First-principles data

crystal, space group, method, result, experiment
B4O5F2, Cmc2_1, DD-r2SCANH, calculated E_gap 13.52 eV, -
Ni5Zn2Ge, Pmm2, r2SCAN, density 9.09 g/cm^3; cohesion energy 3.95 eV/atom; DOS(E_F) 0.556 per eV per atom, -
Li2WO4-IV, C2/c, HSE06, cell volume per atom 10.4 Å3/atom, volume = 10.36 Å³/atom (diffraction)
KLiBeF4, P6_3, r2SCAN, density 2.32 g/cm^3; energy relative to competing phases -1 meV/atom; cohesion energy 4.72 eV/atom, -
GeNb2O7, C2/c, PBEsol, net magnetization 0.00 μ_B/atom, -
NiTeO4, P21/c, r2SCAN+U, net magnetization 0.00 μ_B/atom, -
Ca4Ni3C5, C2/m, PBE, formation enthalpy -0.19 eV/atom, -
K5AuO2I2, Pbam, r2SCAN, cell volume per atom 27.9 Å3/atom, volume = 27.84 Å³/atom (diffraction)